DFT results

With DFT-r2SCAN, we obtain for AuAgIn3Sn (space group Pmm2) a unit-cell edge length a of 4.686 Å, a b-axis length of 4.694 Å, a cell length c of 6.607 Å, a crystallographic density D_x of 8.776 g/cc, an average distance from each atom to its closest neighbor of 2.863 Å and a distance from silver to the closest atom in its first coordination shell of 2.864 Å.

With DFT-r2SCAN, we obtain for TiNiSi4 (space group R-3m) an ab-plane electron-phonon resistivity at room temperature of 37.18 uOhm cm, a phonon-limited resistivity along the c axis at room temperature of 21.26 uOhm cm, an e-ph coupling constant of 0.298 and an electron MFP at room temperature of 8.152 nm.

Calculations on Li3RhO4 (space group Cmmm) (+1% biaxial strain in the (010) plane) with DFT-r2SCAN yield a magnetic moment of 0.00 μB/atom.

Calculations on Cs2InSb (space group Amm2) with DFT-HSE06 yield a computed energy band gap of 0.61 eV.

Calculations on Sr2FeAuP2 (space group P-6m2) with HISS (remark: not the ground state) yield a maximum site-projected spin moment of 3.247 μB.

Calculations on NbCrCo (space group Imma) (at 12 GPa) with DFT-PBEsol yield a softest optical mode frequency at q = 0 (negative if unstable) of 133.3 1/cm.

Calculations on tetrataenite (NiFe) (biaxially strained by +0.5% in the (110) plane) with LAK yield a near-Fermi-level density of states (DOS, window half-width ≈ 0.2 eV) of 0.677 states/eV per atom, a spin polarisation near the Fermi level of -64.92 %, a maximum site-projected spin moment of 3.083 μB, a ΔE vs. the undeformed cell of 0.309 meV/atom and an average of the two in-plane principal stresses (tension taken as positive) of 0.757 GPa. When unstrained NiFe (alloy, Fm-3m) is measured, the ordered moment is 2.6 μB (for Fe, neutron diffuse scattering).

Calculations on CdHg2S2Se (space group Cmc21) with EV93 yield a hole effective mass (harmonic mean over directions) of 0.202 m_e.